compound  symmetry  system  method  remark  result  experiment
HfSnS<sub>4</sub>  P-3m1  -  GW (G0W0@PBE)  -  theoretical E<sub>g</sub>^dir 2.511 eV  -
Cu<sub>3</sub>Se<sub>2</sub>Te  P3m1  +1% biaxial strain in the (0001) plane  GGA-PBEsol  -  ε<sub>⊥</sub> (normal to the (0001) plane) -0.605 %  -
bcc V  -  -  MACE-MPA-0 (machine-learned potential)  -  VRH shear modulus G 20.28 GPa; Hill Young's modulus E<sub>H</sub> 58.70 GPa; elastic tensor component C<sub>11</sub> 270.5 GPa; elastic tensor component C<sub>12</sub> 142.4 GPa; elastic tensor component C<sub>44</sub> 6.93 GPa  shear modulus = 46.5 GPa, Young's modulus = 130 GPa (bcc), C11 = 229 GPa (single crystal, 300 K), C12 = 119 GPa (bcc), C44 = 43.2 GPa (bcc, 298 K)
sphalerite (ZnS)  -  +1% biaxial strain in the (111) plane, other dimensions held  HSE06@PBE  -  theoretical E<sub>g</sub> 3.27 eV  unstrained ZnS (sphalerite, F-43m): band gap = 3.7 eV (0 K)
S  P3<sub>1</sub>21  -  PBE+D3  -  V/N 25.7 Å³/atom  S (Fddd): volume = 26.15 Å³/atom (293 K, diffraction)
Nb2W3  C2/m  -  GGA-PBEsol  -  V/N 16.3 Å³/atom  -
L12 TiPt3  Pm-3m  -  CHGNet 0.3.0 (machine-learned potential)  without LO-TO splitting  top zone-centre optical mode 141 cm⁻¹  -
ScCu3In2O6  C2/m  +0.8% biaxial strain in the (001) plane  GGA-PBEsol  -  distance from oxygen to the furthest atom in its first coordination sphere 1.820 Å; ε<sub>⊥</sub> (normal to the (001) plane) -0.526 %  -
Pd<sub>3</sub>Au<sub>3</sub>Sn<sub>2</sub>  R-3m  -  GGA-PBEsol  -  ΔE<sub>f</sub> -0.28 eV per atom  -
ordered Cd0.5Mg0.5Cl2  -  sheet, under an in-plane biaxial strain of +3.2%  PBE+D3(BJ)  -  electron affinity 3.92 eV  -
CrMoNi<sub>6</sub>  Pmm2  -  SCAN  -  electronic density of states near the Fermi level (within about 0.2 eV) 0.925 states/eV per atom; near-E<sub>F</sub> spin polarization 18.92 %; max. atomic spin moment m<sub>s</sub> 2.776 Bohr magnetons  -
TaNbTi<sub>2</sub>Al<sub>12</sub>  Pmmm  -  r²SCAN  -  ΔE<sub>f</sub> -0.43 eV per atom  -
In3AlN4  Pm  +2% uniaxial strain along [100]  r²SCAN  -  a-axis length 5.668 Å; lattice constant b 3.402 Å; c 5.942 Å; ρ<sub>calc</sub> 6.194 g/cc; mean nearest-neighbor separation 2.029 Å; minimum first-shell coordination distance d<sub>min</sub> of In 2.121 Å  -
Ni<sub>6</sub>GeSi  P4/mmm  +1% biaxial strain in the (001) plane  GGA-PBE  doubtful: the average over energy may be far from the value at the Fermi level itself, and can even change the other way  electronic density of states near the Fermi level (within about 0.2 eV) 0.472 states/eV per atom  -
RuC2  Pmmn  -  GGA-PBE  -  V/N 9.8 Å³/atom  -
HfMoN<sub>2</sub>  P-6m2  -  DFT-LDA  -  electronic density of states near the Fermi level (within about 0.2 eV) 0.288 states/eV per atom; mean carrier speed at the Fermi energy 2.580 10⁵ m/s  -
Sn<sub>3</sub>S<sub>5</sub>Se  P3m1  at 1.5 GPa  PBE+D3(BJ)  -  relative volume variation -4.304 %  -
TiIr<sub>3</sub>Al<sub>8</sub>  Cmmm  -  GGA-PBEsol  -  ρ<sub>calc</sub> 6.644 g/cc; mean nearest-neighbor separation 2.567 Å; a-axis length 5.490 Å; lattice constant b 8.749 Å; c 8.744 Å; avg. NN distance at the Ir site (10 neighbors) 2.611 Å  -
1T-PtSe<sub>2</sub>  -  +0.5% biaxial strain in the (0001) plane  PBE+D3(BJ)  -  electronic density of states near the Fermi level (within about 0.2 eV) 0.245 states/eV per atom; mean carrier speed at the Fermi energy 4.839 10⁵ m/s  -
TiCrRu2N2  P4mm, tetragonal  -  PET-OMat-S (machine-learned potential)  -  V/N 11.2 Å³/atom  -
Ge<sub>2</sub>N<sub>2</sub>O  Cmc2<sub>1</sub>  -  MACE-MPA-0 (machine-learned potential)  -  V/N 14.2 Å³/atom  volume = 13.68 Å³/atom (diffraction)
2H-PbI<sub>2</sub>  -  -3.6% biaxial strain in the (0001) plane  MS2  -  theoretical E<sub>g</sub> 2.48 eV  unstrained PbI2 (P-3m1): band gap = 2.32 eV (298 K, direct)
TaTi<sub>2</sub>VO<sub>8</sub>  Cm  -  PET-OMat-S+D3(BJ) (machine-learned potential)  -  bulk modulus 176 GPa  -
SnO2  P63mc  -  SevenNet-l3i5 (machine-learned potential)  doubtful: it includes the strain energy of another functional's geometry  ΔE<sub>f</sub> -1.47 eV per atom  SnO2 (rutile, P42/mnm): formation enthalpy = -138.8 kcal/mol